LiLuPt<sub>3</sub>Be<sub>13</sub> (P3m1), temperature: 300 by hybrid DFT (HSE06) => lattice thermal conductivity along c at 300 K by the Boltzmann equation in HSE06 3.91 W/(m K)
HgGeF<sub>6</sub> (R-3) by DD-r2SCANH with spin-orbit coupling => excess of the least direct gap over the band gap by DD-r2SCANH 0.00 eV
Co<sub>2</sub>Be<sub>9</sub>Al (P-4m2) by DFT (r2SCAN) => bulk modulus 158 GPa
Ca<sub>2</sub>Ti<sub>3</sub>O<sub>8</sub> (C2/m) by DFT (r2SCAN) => formation energy -3.43 eV per atom
FeOsSi<sub>4</sub> (Cmce) by hybrid DFT (HSE06) => calculated band gap 1.30 eV
(152)-oriented CsCuScTe<sub>3</sub> surface (Cmcm) by r2SCAN+rVV10 => work function 3.77 eV
ScPt<sub>3</sub>B (Cmm2) by DFT (r2SCAN) => logarithmic mean energy of the phonons that couple in r2SCAN 11.6 meV, London penetration depth without defects in r2SCAN 65 nm, coherence length without defects in r2SCAN 1159 nm, product of λ and the phonons' mean square energy in r2SCAN 267 meV²
CsIBr<sub>2</sub> (cesium dibromoiodide) (P6<sub>3</sub>/mmc) by HSE06+D3 => volume 38.6 Å³ per atom
Tm2O3 (R-3c) by hybrid DFT (HSE06) (remark: 4f levels left out) => calculated band gap 6.10 eV [measured: Tm2O3 (Ia-3): band gap = 5.4 eV (optical edge)]
MgNi<sub>2</sub>In (Fm-3m) by a learned potential, Reuss's bound at 300 K, on a structure that the potential relaxed and DFT didn't => Reuss bulk modulus at 300 K by a learned potential 108.0 GPa
Te<sub>2</sub>Se (P2/c), temperature: 300, bands: hse06, carriers: holes, doping: 19 by strained cells' stresses (r2SCAN) => longitudinal modulus, as AMSET was given it 21 GPa
Ba<sub>4</sub>Pb<sub>3</sub>Ti<sub>4</sub>Nb<sub>4</sub>O<sub>24</sub> (P-3m1) by DFT (r2SCAN) => volume 13.5 Å³ per atom